Calculated properties

* Al₆Co₄NiPt (space group #12): DFT-LDA magnetization M 0.11 μ_B/atom
* TiCo2Sn (space group P4/mmm): r²SCAN magnetization M 0.51 μ_B/atom [experiment: TiCo2Sn (Fm-3m): saturation moment per atom = 0.48 μB]
* Se₄Ta₂Ti (010) surface (space group #12), t_film = 8.5 Å: HSE magnetization M 0.23 μ_B/atom
* CaClFeO₂ (space group #12): r²SCAN magnetization M 1.00 μ_B/atom
* F₃InMn (space group #40): BEEF-vdW (remark: not the ground state) magnetization M 1.00 μ_B/atom
* YMn6Ge6 (space group P6/mmm), (10-11) surface, 3.9 Å film: r²SCAN magnetization M 1.61 μ_B/atom
* Al₄Cr, film, in (101) orientation,, approximately 12 Å in thickness, {215}-oriented with respect to the parent tetragonal axes: vdW-DF-cx (remark: doubtful) magnetization M 0.13 μ_B/atom
* MnFe2Ga (space group Immm): r²SCAN magnetization M 2.12 μ_B/atom
* Fe5Co3PtNi (space group P4mm), (110) surface, 3.8 Å film: HSEsol magnetization M 2.34 μ_B/atom
* GeMn₂ (001) surface (space group #139), t_film = 18.4 Å: GGA-PBEsol magnetization M 1.08 μ_B/atom
* Ni₆Pd (11-20) surface (space group #166), t_film = 6.3 Å: DFT-LDA magnetization M 0.65 μ_B/atom
* FeGaHfRu (space group #216): HISS magnetization M 0.23 μ_B/atom
* LiRaFeF6 (space group P312): HSE magnetization M 0.56 μ_B/atom
* FeCoNi4 (space group Pm): r²SCAN magnetization M 1.26 μ_B/atom
* Pt₂RhZn, film, in (100) orientation,, approximately 8 Å in thickness, {110}-oriented with respect to the parent tetragonal axes: DFT-LDA magnetization M 0.00 μ_B/atom
* F₃Ir₂O₂, film, in (001) orientation,, thickness ≈ 11 Å, indices referred to the ordered cell, Cl substituted for the outermost F: HSE magnetization M 0.14 μ_B/atom
* Ir₂NiO₆ (001) surface (space group #136), t_film = 4.6 Å: HSE12s magnetization M 0.67 μ_B/atom
* Fe₄NiPd₄ (001) surface (space group #139), t_film = 3.6 Å: HSE magnetization M 1.81 μ_B/atom
* Pb2TaRuO6 (space group R-3), (11-20) surface, 11.3 Å film: r²SCAN magnetization M 0.10 μ_B/atom
* Ni₃Rh₂ (space group #166): HSE magnetization M 0.76 μ_B/atom
* PtSSe₃V (space group #8), 2D sheet, 1L nanosheet: rVV10 magnetization M 0.16 μ_B/atom
* CrNbP (10-10) surface (space group #189), t_film = 5.5 Å: GGA-PBEsol magnetization M 0.29 μ_B/atom
* MnPdPt₃Zn₃ (space group #47): r²SCAN magnetization M 0.58 μ_B/atom
* Al₃MnNi₂ (110) surface (space group #123), t_film = 5.9 Å: HSE12 magnetization M 0.63 μ_B/atom
* Ba₃NiO₆Zn₂ (space group #5): DFT-LDA magnetization M 0.17 μ_B/atom
* AuC₂Cr₄Ga (11-20) surface (space group #187), t_film = 7.1 Å: GGA-PBEsol magnetization M 0.50 μ_B/atom
* Cl₆Cs₂Mn (110) surface (space group #225), t_film = 14.3 Å: r²SCAN magnetization M 0.33 μ_B/atom
* AgS₈V₄ (001) surface (space group #119), t_film = 14.4 Å: HSE magnetization M 0.40 μ_B/atom
* Co₆IrPtSi₄ (space group #6): GGA-PBEsol magnetization M 0.19 μ_B/atom
* Fe₃Mn₂Ni₃Pt₂ (110) surface (space group #99), t_film = 5.5 Å: HSEsol (remark: not the ground state) magnetization M 2.20 μ_B/atom
* CuFeO₃SSr₂ (100) surface (space group #129), t_film = 7.7 Å: HSE03 (remark: doubtful: a reported test of magnetic order or of stability may not show what is said of it) magnetization M 0.62 μ_B/atom
* Ni₅Pt₆Si (010) surface (space group #65), t_film = 11.5 Å: r²SCAN magnetization M 0.47 μ_B/atom